Crystal  Symmetry  System  Method  Remark  Result  experiment
Ge2Bi2Se5  P-3m1  -  DFT (LDA)  -  formation energy -0.30 eV/atom  -
trigonal TaVN2  P3m1, No. 156  -  DFT (r2SCAN)  -  volume 11.4 Å³/atom  -
hexagonal aluminum nitride (AlN)  P63/mmc, No. 194  -  DFT (LDA)  without LO-TO splitting  highest zone-center phonon 796 cm-1  AlN (F-43m): highest zone-centre phonon = 646 cm⁻¹ (film, infrared spectroscopic ellipsometry)
monoclinic AlGa5N6  Cm, No. 8  -  DFT-PBE  -  electron effective mass 0.20 m_e  -
trigonal W2S3Se  P3m1, No. 156  +2% strain applied along the [11-20] axis  GFN1-xTB (tight binding)  -  computed smallest direct gap 1.571 eV  -
PtCoO2  R-3m  -  DFT (r2SCAN)  -  volume 10.3 Å³/atom  -
cotunnite-type barium chloride  -  biaxially strained by +1.5% in the (100) plane  DFT-PBEsol  -  lowest optical phonon at the zone centre (negative if imaginary) 28.47 cm⁻¹; mean electronic relative permittivity 3.346; long-wavelength refractive index (mean over directions) 1.829  unstrained BaCl2 (α, Pnma): refractive index = 1.73 (at 589 nm)
tetragonal KAg2PS4  I-42m, No. 121  at a pressure of 4 GPa  HSE06@PBE  -  computed smallest direct gap 2.195 eV  -
monoclinic ZrPdS4  P2/m, No. 10  -  rVV10  doubtful: the gap is so narrow that the bands may be crossed or inverted  computed smallest direct gap 0.447 eV  -
elpasolite Cs2LiLaI6  -  -  DFT-PBE  -  lattice constant a 12.32 Å; density 4.163 g/cm³; mean distance to the nearest neighbour 3.293 Å  Cs2LiLaI6 (elpasolite, Fm-3m): density = 4.3 g/cm³ (approximate value, Ce-doped)
C15 HfZn2  Fd-3m  -  vdW-DF-cx  -  lowest optical phonon at the zone centre (negative if imaginary) 99.91 cm⁻¹  -
monoclinic Mg3CdZn2O6  Cm, No. 8  (001) plane strained biaxially by +2.4%, remaining dimensions unchanged  HSE06@PBE  -  computed band gap 3.04 eV  -
trigonal Hf2TiO6  P-3m1, No. 164  -  DFT-PBEsol  -  electron effective mass 1.83 m_e  -
HgZn2S3  P63mc  -  MACE-MPA-0 (machine-learned potential)  -  volume 22.3 Å³/atom  -
Cr3GaO  Pm-3m  -  DFT-PBEsol  -  Poisson's ratio (Hill average) 0.287; longitudinal speed of sound in a polycrystal 7.418 km/s; transverse speed of sound in a polycrystal 4.056 km/s; elastic Debye temperature 608.5 K  -
orthorhombic Mg5ZnO6  Cmmm, No. 65  at a pressure of 7.5 GPa  DFT-PBEsol  -  computed band gap 2.97 eV  -
orthorhombic MgGeN2  Pna21  +3% uniaxial strain along [010], other dimensions held  DFT-PBE  -  hole mass (harmonic mean over directions) 0.545 m_e  -
monoclinic CoNi2Cu  C2/m, No. 12  biaxially strained by +1% in the (001) plane  EAM (force field)  -  energy relative to the unstrained cell 1.669 meV/atom; mean in-plane stress, positive in tension 2.337 GPa  -
zinc-blende tin carbide  -  -  DFT-PBE  -  volume 16.5 Å³/atom  -
rhombohedral Sb2B3N5  R3m, No. 160  at a pressure of 10 GPa  DFT (r2SCAN)  -  volume 9.1 Å³/atom  -
hexagonal cadmium sulfide  -  -  DFT-PBEsol  without LO-TO splitting  highest zone-center phonon 298 cm-1  CdS (F-43m): highest zone-centre phonon = 246 cm⁻¹ (film, 4.1 nm, 100 K, in situ resonant Raman)
orthorhombic niobium pentoxide (Nb2O5)  Pmmn, No. 59  biaxially strained by -1% in the (010) plane  DFT-PBEsol  -  longest distance from O to its first shell of neighbours 2.211 Å; strain normal to the (010) plane 0.873 %  -
tetragonal ZrWO5  I4mm, No. 107  at a pressure of 6 GPa  PET-OMAD-S (machine-learned potential)  -  volume 18.6 Å³/atom  -
rhombohedral lithium metaarsenate (LiAsO3)  R-3c, No. 167  -  DFT (LDA)  -  volume 10.2 Å³/atom  LiAsO3 (R-3): volume = 9.48 Å³/atom (diffraction)